InGaAl2O6 (space group R3) was studied in PBE+D3(BJ), where its calculated smallest direct gap equals 3.140 eV.
Within DFT-PBEsol, CaSr2F6 (space group Immm) (+1.2% biaxial strain in the (001) plane) is found to have a calculated smallest direct gap of 6.982 eV.
Within HSE06@PBE, Os4GeSi3 (space group R3) (-1.5% biaxial strain in the (11-20) plane) is found to have a calculated smallest direct gap of 0.888 eV.
Within PBE+D3(BJ), SrPbSn2O6 (space group Pmm2) is found to have a calculated smallest direct gap of 1.667 eV.
Within DFT-r2SCAN, SiGe5N8 (space group I-4) (-2% biaxial strain in the (001) plane) is found to have a calculated smallest direct gap of 2.715 eV.
Ge3Si5 (space group Amm2) (-1% biaxial strain in the (100) plane) was studied in HSE06@PBE, where its calculated smallest direct gap equals 1.010 eV.
ZnCdO2 (space group P3m1) (+1.5% biaxial strain in the (0001) plane) was studied in SCAN, where its calculated smallest direct gap equals 0.354 eV.
wurtzite AlP (-1.2% biaxial strain in the (11-20) plane) was studied in PBE0@PBE, where its calculated smallest direct gap equals 3.788 eV. Experiment gives unstrained AlP (phase not stated) a smallest direct gap of 3.62 eV (77 K).
PbSe (space group Cmcm) was studied in rev-vdW-DF2, where its calculated smallest direct gap equals 0.737 eV. Experimentally, PbSe (rocksalt, Fm-3m) has a smallest direct gap of 0.29 eV (300 K).
LiAlH4 (space group P-43m) (+1.5% biaxial strain in the (110) plane) was studied in HSE06@PBE, where its calculated smallest direct gap equals 6.467 eV.
Within PBEsol+D3(BJ), Ga2In2SSe3 (space group P3m1) (+2% biaxial strain in the (0001) plane) is found to have a calculated smallest direct gap of 0.256 eV.
Within DFT-HSE06, Sc2LuLaO6 (space group R3) is found to have a calculated smallest direct gap of 5.930 eV.
Si7Ge (space group P-43m) was studied in DFT-PBE, where its calculated smallest direct gap equals 0.420 eV.
Within DFT-PBEsol, an isolated sheet of Sn2S3Se is found to have a calculated smallest direct gap of 1.112 eV.
Within HSE06@PBE, Au3K3Sb2 (space group R-3m) is found to have a calculated smallest direct gap of 1.559 eV.
HfPtSe4 (space group P2/m) was studied in r2SCAN+rVV10, where its calculated smallest direct gap equals 0.778 eV.
Within DFT (LDA), B2NP (space group R3m) (+1% biaxial strain in the (0001) plane) is found to have a calculated smallest direct gap of 1.409 eV.
Within DFT-r2SCAN, AlInP2 (space group R3m) (-2.4% uniaxial strain along [11-20]) is found to have a calculated smallest direct gap of 1.801 eV. In the lab, Al0.5In0.5P (alloy, F-43m) shows a smallest direct gap of 2.61 eV (film, 6e+17 carriers per cm³, p-type cladding layer in laser structure, photoreflectance).
Y3Sc5N8 (space group Cmm2) was studied in HSE03, where its calculated smallest direct gap equals 0.710 eV.
Within TPSS, AlIn2Cu3O6 (space group C2/m) (at 12 GPa) is found to have a calculated smallest direct gap of 1.520 eV.
Within DFT-PBE, Sn3CdO4 (space group P4mm) (on the lattice of MgSn3O4) is found to have a calculated smallest direct gap of 1.214 eV.
Within LAK, In7P6As (space group R3m) is found to have a calculated smallest direct gap of 1.301 eV.
Within DFT-PBEsol, Al4AsP3 (space group P-43m) is found to have a calculated smallest direct gap of 1.155 eV.
Within DFT-PBEsol, RuTiO3 (space group R3c) (-1% biaxial strain in the (0001) plane) is found to have a calculated smallest direct gap of 0.264 eV.
Within PBE0@PBE, tetragonal K2SnBr6 (space group P4/mnc) (-2.4% biaxial strain in the (001) plane) is found to have a calculated smallest direct gap of 3.385 eV.
GaB3SbAs3 (space group R3m) was studied in PBE+D3, where its calculated smallest direct gap equals 0.206 eV.
MoWS2Se2 (space group P3m1) was studied in vdW-DF-cx, where its calculated smallest direct gap equals 1.463 eV. When MoWS2Se2 (alloy, P63/mmc) is measured, the optical gap is 1.74 eV (nanostructure, UV-Vis absorbance).
Within revPBE+D3(BJ), SnSi2O6 (space group C2) (-2.4% biaxial strain in the (100) plane) is found to have a calculated smallest direct gap of 3.691 eV.
GeBiSb3Te7 (space group P3m1) was studied in HSE06@PBE (remark: doubtful: the step to a band edge, which was taken from another method's bands, may not hold here), where its calculated smallest direct gap equals 0.354 eV.
Within DFT-r2SCAN, orthorhombic TiBaO3 (-0.8% biaxial strain in the (001) plane) is found to have a calculated smallest direct gap of 2.896 eV. In the lab, unstrained TiBaO3 (tetragonal, P4mm) shows a smallest direct gap of 3.13 eV (single crystal, 298 K, from k^2 extrapolation, optical absorption edge).
Within HSE06@PBE, Cs6O2ICl (space group P-6m2) is found to have a calculated smallest direct gap of 3.206 eV.
cubic V2HfO7 (space group Pa-3) (+2.4% biaxial strain in the (111) plane) was studied in DFT-HSE06, where its calculated smallest direct gap equals 3.973 eV.